DFT results

DFT-r2SCAN run on AuNi₆Sc₁₂ (space group Im3̄) finished: volume per atom = 18.8 Å^3/atom
r²SCAN+U run on NiTl₂Cl₃F (space group Immm) finished: volume per atom = 23.6 Å^3/atom
DFT-r2SCAN run on Eu2ZnN2 (space group I4/mmm) finished: volume per atom = 16.8 Å^3/atom
DFT-r2SCAN run on Sn₂PdRhLa (space group P2₁/m) finished: volume per atom = 22.4 Å^3/atom
DFT-r2SCAN run on K2LiInF6 (space group Fm-3m) finished: volume per atom = 13.8 Å^3/atom
DFT-r2SCAN run on Co₆Mn₅Ge (space group Immm) finished: volume per atom = 11.5 Å^3/atom
r²SCAN+rVV10 run on SrGe2Br6 (space group P21/c) finished: volume per atom = 33.3 Å^3/atom
r²SCAN+U run on KCoScF6 (space group P312) finished: volume per atom = 16.1 Å^3/atom
DFT-r2SCAN run on AgPt₄Sr₂Sb₃ (space group P4̄m2) finished: volume per atom = 22.8 Å^3/atom
r²SCAN+U+rVV10 run on LiTlMnBr4 (space group I-4) finished: volume per atom = 31.1 Å^3/atom
DFT-r2SCAN run on Ra₄NaB₃N₆ (space group Im3̄m) finished: volume per atom = 19.1 Å^3/atom
DFT-r2SCAN run on IrBa₂O₆ (space group Fm3̄m) finished: volume per atom = 15.2 Å^3/atom
DFT-r2SCAN run on IrPtAl2 (space group Cmmm) finished: volume per atom = 13.9 Å^3/atom
r²SCAN+rVV10 run on AgLaTeSe (space group P2₁/c) finished: volume per atom = 26.6 Å^3/atom
DFT-r2SCAN run on AgPdSe4 (space group P2/c) finished: volume per atom = 22.6 Å^3/atom
DFT-r2SCAN run on ZnAu₂PdSc₄ (space group R3̄m) finished: volume per atom = 18.8 Å^3/atom
DFT-r2SCAN run on Lu2MoO6 (space group C2/c) finished: volume per atom = 12.2 Å^3/atom
r²SCAN+rVV10 run on BiLi₂SbTe₄ (space group P2/m) finished: volume per atom = 28.7 Å^3/atom
r²SCAN+U run on molybdenum tris(metaphosphate) (MoP₃O₉) (space group Cc) finished: volume per atom = 13.1 Å^3/atom [experiment: volume = 12.89 Å³/atom (diffraction)]
DFT-r2SCAN run on Y2ScHfAs4 (space group P2/m) finished: volume per atom = 22.1 Å^3/atom
DFT-r2SCAN run on TaTi₂HfN₄ (space group P2/m) finished: volume per atom = 10.3 Å^3/atom
DFT-r2SCAN run on Y6Cu5Ga (space group Cmmm) finished: volume per atom = 21.1 Å^3/atom
r²SCAN+rVV10 run on KPtPS4 (space group I4/mcm) finished: volume per atom = 26.4 Å^3/atom
DFT-r2SCAN run on Ag₂FeLa₆ (space group P2₁/c) finished: volume per atom = 31.4 Å^3/atom